Simulation summary

| Compound | Symmetry | lab value | Theory | Remark | Result |
|---|---|---|---|---|---|
| beta-RuP4 | P-1 | - | HSE06 | - | enthalpy of formation -0.62 eV per atom |
| wolframite-type MgWO4 | P2/c | refractive index = 2.016 (at 1064 nm, middle principal value, prisms) | revPBE+D3 | of the electrons alone, at long wavelengths | optical index n 2.08; optical birefringence 0.229 |
| HgCdSBr | Cmmm | - | optB86b-vdW | - | a 9.485 Å; b-axis length 16.636 Å; unit cell dimension c 5.500 Å |
| CuSe3Br | Pmna | - | r2SCAN | - | K0 21 GPa |
| BaEr2CuO5 | Pnma | - | RPBE | in its own antiferromagnetic order; 4f moments left out | magnetic moment per atom 0.00 Bohr magnetons per atom |
| skutterudite CeOs4P12 | - | a = 8.063 Å (filled skutterudite, LaFe4P12 type) | RPBE | - | a 8.155 Å |
| calcite-type FeBO3 | R-3c | - | RPBE | the highest of several in any direction | longitudinal optical phonon frequency at the Γ point 1235 cm-1 |
| C15 NbCr2 | Fd-3m | - | HSE06+D3 | - | m_spin(Nb) 0.01 μB; m_spin(Cr) 0.09 μB |